We ran HSE03 on Hf2WTiC4 (R3m, #160) and found that its D(E) averaged from about 0.4 eV below to about 0.4 eV above E_F is 0.194 states/eV per atom.
When Pt4Cu5Al (P-1) is calculated with DFT-PBEsol, the D(E) averaged from about 0.4 eV below to about 0.4 eV above E_F is 0.403 states/eV per atom.
We ran r²SCAN+D3(BJ)-ATM on a vanadium-for-Hf substitution in HfS3 (P21/m, #11) (1 in every 8 substituted) and found that its M_tot per cell is 1 μB and its largest on-site spin moment is 1.222 μB.
We ran DFT-PBEsol on the (11-20) facet of K5AuP2 (R-3m, #166) (film thickness 11.1 Å) and found that its surface energy γ is 0.36 J m⁻².
In experiments on Ba2BiSbO6 (R-3), the volume is 15.66 Å³/atom (diffraction). We ran vdW-DF-C09 on rhombohedral double perovskite Ba2BiSbO6 and found that its volume per atom is 15.9 A^3/atom.
We ran SevenNet-0 (machine-learned potential) on Au_{Ru} in Ru2Al3 (I4/mmm, #139) (1 in every 18 substituted) and found that its substitution energy is 0.27 eV.
We ran optPBE-vdW on the (001) facet of AuCu3In (Imma, #74) (film thickness 19.1 Å) and found that its calculated E_gap is 0.00 eV.
When MgMnBi2S4Br2 (C2/m, #12) is calculated with DFT-PBEsol (remark: not the ground state), the largest on-site spin moment is 4.230 μB.
We ran DFT (LDA) on Sb_{Cd} in rock-salt CdS (25% Sb doping) (remark: doubtful) and found that its M_tot per cell is 0.102 μB and its largest on-site spin moment is 0.059 μB.
We ran PET-OMat-S (machine-learned potential) on MnPt5 (Cmmm, #65) and found that its B_0 is 191 GPa.
We ran hybrid DFT (HSE06) on N_{i}[0] in Sc3Ni7B2 (C2/m, #12) (36-site supercell) and found that its D(E) averaged from about 0.4 eV below to about 0.4 eV above E_F is 0.372 states/eV per atom.
We ran DFT (LDA) on Sb substituting for Hg in HgZn4SeTe4 (R3m) (1 in 4) (remark: doubtful: it includes the strain energy of another functional's geometry) and found that its substitution energy is 1.67 eV.
We ran hybrid DFT (HSE06) on BaRh2B2 (I4/mmm, #139) (remark: doubtful: it includes the strain energy of another functional's geometry) and found that its E_form is -0.63 eV per atom.
When the (100) facet of Y2HfGa2 (P4/mbm, #127) (film thickness 18.2 Å) is calculated with HSE12s (remark: doubtful: it includes the strain energy of another functional's geometry), the surface energy γ is 1.78 J m⁻².
When the (11-20) facet of FeCoNi2 (P-3m1, #164) (film thickness 4.9 Å) is calculated with DFT (r2SCAN), the work function Φ is 4.37 eV.
We ran DFT (r2SCAN) on La substituting for Ba (4-fold site) in Ba4Mg3 (I4/mmm) (1 in 20) and found that its unit cell dimension a is 4.248 Å, its unit-cell edge length c is 34.98 Å, its doped-site bond distance d_avg, averaged over the 4 nearest neighbours is 3.454 Å and its relative change in volume per atom is -1.798 %.
We ran DFT-PBEsol on the (001) facet of Zr2CoSi2 (C2/m, #12) (film thickness 8.2 Å) and found that its work function Φ is 3.39 eV.
When Sc3Ru3Ge2Si (P-62m, #189) is calculated with r²SCAN+SOC (remark: doubtful: it includes the strain energy of another functional's geometry), the E_form is -0.97 eV per atom.
When RbKFe2Se4 (C2, #5) is calculated with mTASK, the largest on-site spin moment is 3.725 μB.
When a (10-10) film of Cs2CaCdI6 (around 7 angstroms thick, outermost iodine swapped out for bromine) is calculated with DFT-PBEsol, the average nearest-neighbor distance is 3.066 Å, the distance between the outermost atomic planes is 4.232 Å and the nearest-neighbour separation between a substitutional atom and the host film is 2.724 Å.
We ran TM on the (11-20) facet of LiN3 (R-3m, #166) (film thickness 8.1 Å) and found that its valence band maximum below the vacuum level is 5.82 eV.
We ran DFT (r2SCAN) on the (010) facet of SrAg2GaSn (Imm2, #44) (film thickness 4.5 Å) and found that its surface energy γ is 0.79 J m⁻².
When a neutral O interstitial in Pt5In2 (Cccm) (28-atom cell) is calculated with DFT (r2SCAN), the D(E) averaged from about 0.4 eV below to about 0.4 eV above E_F is 0.491 states/eV per atom.
We ran BEEF-vdW on the (100) facet of In6GaSn2 (C2/m, #12) (film thickness 6.2 Å) (remark: doubtful: it includes the strain energy of another functional's geometry) and found that its surface energy γ is 0.35 J m⁻².